DFT results

Calculations on Ti4Ni2As3 (space group Amm2) with DFT-r2SCAN yield a plasma energy ħω_p of 1.85 eV, a Fermi velocity v_F (rms) of 1.77 ×10⁵ m/s, a ρλ of 27.2 ×10⁻¹⁶ Ω m², a lowest plasma frequency ω_p of 1.43 eV, a largest principal value of ω_p of 2.08 eV and a product of resistivity and electron mean free path along the most favourable axis of 22.3 ×10⁻¹⁶ Ω m². Calculations on Cu2AuGaSe4 (space group I-42m) with DFT-r2SCAN yield a plasma energy ħω_p of 3.25 eV, a Fermi velocity v_F (rms) of 3.36 ×10⁵ m/s, a ρλ of 18.4 ×10⁻¹⁶ Ω m², a lowest plasma frequency ω_p of 3.23 eV, a largest principal value of ω_p of 3.30 eV and a product of resistivity and electron mean free path along the most favourable axis of 18.4 ×10⁻¹⁶ Ω m². With DFT-r2SCAN, we obtain for Rb2K6Au2O (space group P-31m) a plasma energy ħω_p of 2.00 eV, a Fermi velocity v_F (rms) of 3.97 ×10⁵ m/s, a ρλ of 51.6 ×10⁻¹⁶ Ω m², a lowest plasma frequency ω_p of 1.24 eV, a largest principal value of ω_p of 2.28 eV and a product of resistivity and electron mean free path along the most favourable axis of 39.7 ×10⁻¹⁶ Ω m². With DFT-r2SCAN, we obtain for La3Mg7Ag4 (space group C2/m) a plasma energy ħω_p of 2.94 eV, a Fermi velocity v_F (rms) of 3.38 ×10⁵ m/s, a ρλ of 21.3 ×10⁻¹⁶ Ω m², a lowest plasma frequency ω_p of 2.33 eV, a largest principal value of ω_p of 3.54 eV and a product of resistivity and electron mean free path along the most favourable axis of 15.6 ×10⁻¹⁶ Ω m². With DFT-r2SCAN, we obtain for BaCaCuSi3 (space group Fmmm) a plasma energy ħω_p of 1.49 eV, a Fermi velocity v_F (rms) of 3.44 ×10⁵ m/s, a ρλ of 81.5 ×10⁻¹⁶ Ω m², a lowest plasma frequency ω_p of 0.96 eV, a largest principal value of ω_p of 2.12 eV and a product of resistivity and electron mean free path along the most favourable axis of 42.4 ×10⁻¹⁶ Ω m². With DFT-r2SCAN, we obtain for BaAgGe2 (space group Cmcm) a plasma energy ħω_p of 3.22 eV, a Fermi velocity v_F (rms) of 6.23 ×10⁵ m/s, a ρλ of 31.6 ×10⁻¹⁶ Ω m², a lowest plasma frequency ω_p of 1.06 eV, a largest principal value of ω_p of 4.42 eV and a product of resistivity and electron mean free path along the most favourable axis of 17.8 ×10⁻¹⁶ Ω m². With DFT-r2SCAN, we obtain for Ti2RuS4 (space group C2/m) a plasma energy ħω_p of 2.78 eV, a Fermi velocity v_F (rms) of 2.99 ×10⁵ m/s, a ρλ of 20.7 ×10⁻¹⁶ Ω m², a lowest plasma frequency ω_p of 2.26 eV, a largest principal value of ω_p of 3.04 eV and a product of resistivity and electron mean free path along the most favourable axis of 18.0 ×10⁻¹⁶ Ω m². Calculations on ScRuSb (space group Pnma) with DFT-r2SCAN yield a plasma energy ħω_p of 1.22 eV, a Fermi velocity v_F (rms) of 2.34 ×10⁵ m/s, a ρλ of 82.8 ×10⁻¹⁶ Ω m², a lowest plasma frequency ω_p of 1.14 eV, a largest principal value of ω_p of 1.34 eV and a product of resistivity and electron mean free path along the most favourable axis of 67.2 ×10⁻¹⁶ Ω m². With r2SCAN+rVV10, we obtain for RhTe5 (space group Cmmm) a plasma energy ħω_p of 5.39 eV, a Fermi velocity v_F (rms) of 9.48 ×10⁵ m/s, a ρλ of 17.8 ×10⁻¹⁶ Ω m², a lowest plasma frequency ω_p of 1.75 eV, a largest principal value of ω_p of 9.00 eV and a product of resistivity and electron mean free path along the most favourable axis of 6.85 ×10⁻¹⁶ Ω m². With DFT-r2SCAN, we obtain for YMgAu2 (space group Fm-3m) a plasma energy ħω_p of 6.74 eV, a Fermi velocity v_F (rms) of 8.67 ×10⁵ m/s and a ρλ of 9.71 ×10⁻¹⁶ Ω m². With DFT-r2SCAN, we obtain for Ba2Pd5Ge4 (space group Fmmm) a plasma energy ħω_p of 3.81 eV, a Fermi velocity v_F (rms) of 4.93 ×10⁵ m/s, a ρλ of 17.4 ×10⁻¹⁶ Ω m², a lowest plasma frequency ω_p of 3.29 eV, a largest principal value of ω_p of 4.15 eV and a product of resistivity and electron mean free path along the most favourable axis of 15.3 ×10⁻¹⁶ Ω m². Calculations on YMn3Ni2 (space group Cmmm) with DFT-r2SCAN yield a plasma energy ħω_p of 2.63 eV, a Fermi velocity v_F (rms) of 2.65 ×10⁵ m/s, a ρλ of 21.1 ×10⁻¹⁶ Ω m², a lowest plasma frequency ω_p of 2.24 eV, a largest principal value of ω_p of 3.18 eV and a product of resistivity and electron mean free path along the most favourable axis of 14.9 ×10⁻¹⁶ Ω m². Calculations on Cu3S2 (space group P-42_1m) with DFT-r2SCAN yield a plasma energy ħω_p of 1.88 eV, a Fermi velocity v_F (rms) of 1.77 ×10⁵ m/s, a ρλ of 27.8 ×10⁻¹⁶ Ω m², a lowest plasma frequency ω_p of 1.84 eV, a largest principal value of ω_p of 1.95 eV and a product of resistivity and electron mean free path along the most favourable axis of 26.8 ×10⁻¹⁶ Ω m². With DFT-r2SCAN, we obtain for CuAu5Ga2 (space group Pbam) a plasma energy ħω_p of 5.88 eV, a Fermi velocity v_F (rms) of 9.23 ×10⁵ m/s, a ρλ of 14.4 ×10⁻¹⁶ Ω m², a lowest plasma frequency ω_p of 4.67 eV, a largest principal value of ω_p of 7.74 eV and a product of resistivity and electron mean free path along the most favourable axis of 9.21 ×10⁻¹⁶ Ω m². Calculations on SrPd2Ga4 (space group Pnma) with DFT-r2SCAN yield a plasma energy ħω_p of 4.21 eV, a Fermi velocity v_F (rms) of 6.56 ×10⁵ m/s, a ρλ of 19.1 ×10⁻¹⁶ Ω m², a lowest plasma frequency ω_p of 3.02 eV, a largest principal value of ω_p of 5.57 eV and a product of resistivity and electron mean free path along the most favourable axis of 11.3 ×10⁻¹⁶ Ω m². Calculations on La4Cu3Au (space group Pmm2) with DFT-r2SCAN yield a plasma energy ħω_p of 3.07 eV, a Fermi velocity v_F (rms) of 3.53 ×10⁵ m/s, a ρλ of 20.1 ×10⁻¹⁶ Ω m², a lowest plasma frequency ω_p of 2.78 eV, a largest principal value of ω_p of 3.24 eV and a product of resistivity and electron mean free path along the most favourable axis of 17.3 ×10⁻¹⁶ Ω m². With DFT-r2SCAN, we obtain for Y4P3Te (space group P63/mmc) a plasma energy ħω_p of 2.75 eV, a Fermi velocity v_F (rms) of 6.19 ×10⁵ m/s, a ρλ of 41.0 ×10⁻¹⁶ Ω m², a lowest plasma frequency ω_p of 0.50 eV, a largest principal value of ω_p of 3.36 eV and a product of resistivity and electron mean free path along the most favourable axis of 27.9 ×10⁻¹⁶ Ω m². Calculations on CuAu6In (space group P4/mmm) with DFT-r2SCAN yield a plasma energy ħω_p of 7.72 eV, a Fermi velocity v_F (rms) of 11.4 ×10⁵ m/s, a ρλ of 9.66 ×10⁻¹⁶ Ω m², a lowest plasma frequency ω_p of 7.67 eV, a largest principal value of ω_p of 7.74 eV and a product of resistivity and electron mean free path along the most favourable axis of 9.58 ×10⁻¹⁶ Ω m². Calculations on 4Ha-tantalum diselenide with r2SCAN+rVV10 yield a plasma energy ħω_p of 2.07 eV, a Fermi velocity v_F (rms) of 2.81 ×10⁵ m/s, a ρλ of 35.2 ×10⁻¹⁶ Ω m², a lowest plasma frequency ω_p of 1.15 eV, a largest principal value of ω_p of 2.40 eV and a product of resistivity and electron mean free path along the most favourable axis of 25.3 ×10⁻¹⁶ Ω m². Measurements on TaSe2 (P63/mmc) find a plasma energy of 0.746 eV (along c, from the spectral weight below 2,000 cm⁻¹, by infrared reflectivity, on a single crystal). Calculations on SrAu5Zn2 (space group Immm) with DFT-r2SCAN yield a plasma energy ħω_p of 5.34 eV, a Fermi velocity v_F (rms) of 8.20 ×10⁵ m/s, a ρλ of 15.1 ×10⁻¹⁶ Ω m², a lowest plasma frequency ω_p of 4.53 eV, a largest principal value of ω_p of 6.12 eV and a product of resistivity and electron mean free path along the most favourable axis of 11.7 ×10⁻¹⁶ Ω m². Calculations on Sc2HfN3 (space group P-3m1) with DFT-r2SCAN yield a plasma energy ħω_p of 5.36 eV, a Fermi velocity v_F (rms) of 8.55 ×10⁵ m/s, a ρλ of 15.0 ×10⁻¹⁶ Ω m², a lowest plasma frequency ω_p of 4.44 eV, a largest principal value of ω_p of 5.76 eV and a product of resistivity and electron mean free path along the most favourable axis of 13.2 ×10⁻¹⁶ Ω m². With DFT-r2SCAN, we obtain for Y2Fe2C3 (space group C2/m) a plasma energy ħω_p of 2.27 eV, a Fermi velocity v_F (rms) of 2.32 ×10⁵ m/s, a ρλ of 24.0 ×10⁻¹⁶ Ω m², a lowest plasma frequency ω_p of 1.50 eV, a largest principal value of ω_p of 2.84 eV and a product of resistivity and electron mean free path along the most favourable axis of 15.6 ×10⁻¹⁶ Ω m². With DFT-r2SCAN, we obtain for Ca3Pt9B2As (space group P-3m1) a plasma energy ħω_p of 3.50 eV, a Fermi velocity v_F (rms) of 5.62 ×10⁵ m/s, a ρλ of 24.1 ×10⁻¹⁶ Ω m², a lowest plasma frequency ω_p of 3.42 eV, a largest principal value of ω_p of 3.54 eV and a product of resistivity and electron mean free path along the most favourable axis of 23.5 ×10⁻¹⁶ Ω m². With DFT-r2SCAN, we obtain for AmTa4O11 (space group P6_322) a plasma energy ħω_p of 0.43 eV, a Fermi velocity v_F (rms) of 0.61 ×10⁵ m/s, a ρλ of 231 ×10⁻¹⁶ Ω m², a lowest plasma frequency ω_p of 0.21 eV, a largest principal value of ω_p of 0.68 eV and a product of resistivity and electron mean free path along the most favourable axis of 107 ×10⁻¹⁶ Ω m².